Simulation summary

With HSE06, we obtain for Pb2SiC (P3m1) (remark: without LO-TO splitting) a highest zone-center phonon frequency of 802 cm⁻¹. With PBEsol, we obtain for CaCuO2 (P4/mmm) (-0.75% uniaxial strain along [110]) (remark: without LO-TO splitting) a highest zone-center phonon frequency of 612 cm⁻¹. As measured, CaCuO2 (infinite-layer, P4/mmm) has a highest zone-centre phonon of 573 cm⁻¹ (film, 300 K, infrared reflectivity).